Computed values

We ran PET-OMat-S (machine-learned potential) on KLi₂CuS₂ [P-6m2] and found that its ΔHf is -0.48 eV per atom. When trilithium vanadate [Pmn2₁] ([010] axis strained uniaxially by +1.6%) is calculated with GGA-PBE (remark: without LO-TO splitting), the highest optical phonon frequency at Γ is 817 cm-1. Measurements on unstrained Li3VO4 (Pmn21) find a highest zone-centre phonon of 884 cm⁻¹ (powder, infrared absorption). When ordered GaP₀.₂₅As₀.₇₅ [P3m1] is calculated with SevenNet-0 (machine-learned potential), the volume is 23.0 Å³/atom. We ran GGA-PBEsol on ordered Ga₁.₅Al₀.₅NP [Cm] ([010] axis strained uniaxially by -2.4%) and found that its average DOS within approximately ±0.2 eV of the Fermi level is 0.058 states/eV per atom, its E_strain is 5.189 meV atom⁻¹ and its uniaxial stress (tension positive) is -4.336 GPa. We ran GGA-PBE on Co₂PtSi₆ [I4/mmm] and found that its softest optical mode frequency at q = 0 (negative if unstable) is 102.9 cm-1. We ran MACE-MPA-0 (machine-learned potential) on InGa₂As₂Sb [P3m1] and found that its softest optical mode frequency at q = 0 (negative if unstable) is 37.49 cm-1. When Ga₃ScO₆ [R3] is calculated with r2SCAN meta-GGA, the length of lattice vector a is 5.071 Å, the lattice constant c is 13.66 Å, the ρ_calc is 5.735 g/cm³ and the average nearest-neighbor distance ⟨dNN⟩ is 1.941 Å. We ran GGA-PBE on rutile hafnium dioxide and found that its volume is 12.7 Å³/atom. As measured, HfO2 (P21/c) has a volume of 11.53 Å³/atom (diffraction). When Ag₃Cu₃Sn₂ [Amm2] ([010] axis strained uniaxially by -0.5%) is calculated with GGA-PBE, the average DOS within approximately ±0.4 eV of the Fermi level is 0.267 states/eV per atom, the E_strain is 0.097 meV atom⁻¹ and the uniaxial stress (tension positive) is -0.314 GPa. When ordered LiTa₀.₅Nb₀.₅O₃ [C2] is calculated with HSE06@PBE, the theoretical electronic band gap is 5.74 eV. When LuCeSn₆ [P4/mmm] is calculated with GGA-PBE, the volume is 26.1 Å³/atom. When Ga5P2As2Sb [I-4m2] (on the lattice of In5P2As2Sb) is calculated with GGA-PBEsol, the average nearest-neighbor distance ⟨dNN⟩ is 2.616 Å and the mean distance d_avg of the 4 nearest atoms from the Ga site is 2.639 Å. When VHfTaS₆ [P3m1] (uniaxially strained by +2% along [1-100], zero transverse strain) is calculated with GGA-PBE, the average DOS within approximately ±0.2 eV of the Fermi level is 0.350 states/eV per atom, the spin polarisation in the vicinity of the Fermi level is 43.95 % and the largest atomic spin magnetic moment is 1.441 μB. We ran GGA-PBEsol on EuZnSi [Immm] and found that its ΔHf is -0.55 eV per atom. We ran PBE+U on Ba₃Eu₂Nb₄O₁₅ [P-3m1] and found that its largest atomic spin magnetic moment is 6.720 μB. We ran GGA-PBE on zinc(II) sulfide [P3m1] (+2.4% isotropic strain within the (0001) plane) and found that its (0001) out-of-plane strain is -1.390 %.